* Sr2Ca2Sb2S (space group I4/mmm): PBEsol (remark: doubtful) low-frequency dielectric constant 33.3
* Mg3CdF8 (space group Cmmm), +1.5% biaxial strain in the (100) plane: PBEsol low-frequency dielectric constant 6.5
* MgSc2Se2Te2 (space group C2): PBEsol low-frequency dielectric constant 9.5
* Sc2GeO5 (space group C2/c), -2% axial strain in the [010] direction: PBEsol low-frequency dielectric constant 12.4
* CsAu (space group Pm-3m), pressurized to 2 GPa: PBEsol (remark: doubtful) low-frequency dielectric constant 9.5
* C9H6FNO3Te (space group P-1): r2SCAN+D3(BJ)-ATM low-frequency dielectric constant 4.2
* Rb3Cl2Br (space group P-3m1), in the K3Cl2Br lattice: PBEsol low-frequency dielectric constant 4.4
* RbRhS2 (space group R-3m): PBEsol (remark: doubtful) low-frequency dielectric constant 12.6
* Cs2BiSbO4 (space group C2): PBEsol low-frequency dielectric constant 11.3
* BaSi4O9 (space group C2): PBEsol low-frequency dielectric constant 10.8
* YSc4InN6 (space group P3m1): PBEsol (remark: doubtful) low-frequency dielectric constant 53.6
* BaGe3O4 (space group P-62c): PBEsol low-frequency dielectric constant 13.1
* GaSeS (space group P1): PBEsol (remark: doubtful) low-frequency dielectric constant 13.4
* Sc3InN4 (space group Pm-3m): PBEsol (remark: doubtful) low-frequency dielectric constant 67.4
* SnHg3S4 (space group P-43m): BLYP (remark: doubtful) low-frequency dielectric constant 23.2
* LiBi4Nb3O14 (space group C2/c): r2SCAN+D3(BJ) low-frequency dielectric constant 75.2
* Cs2UO4 (space group I4/mmm), under biaxial strain of +0.75% in the (001) plane: r2SCAN+D3(BJ) low-frequency dielectric constant 12.3
* Sc2O3 (space group R-3c): PBEsol low-frequency dielectric constant 20.4; vs measured: Sc2O3 (Ia-3): static permittivity = 14
* RbLaO2 (space group R-3m): PBEsol low-frequency dielectric constant 19.3
* GeSiO4 (space group I41md), +1.5% biaxial strain in the (001) plane: PBEsol low-frequency dielectric constant 15.2
* SrMg2P2O8 (space group P-3): PBEsol low-frequency dielectric constant 7.5
* MgS (space group F-43m): PBEsol low-frequency dielectric constant 6.7; vs measured: MgS (rock salt, Fm-3m): static permittivity = 11
* TiPdPb (space group F-43m): PBEsol (remark: doubtful) low-frequency dielectric constant 31.9
* Mg3Be3Se5Te (space group P3m1): PBEsol low-frequency dielectric constant 8.2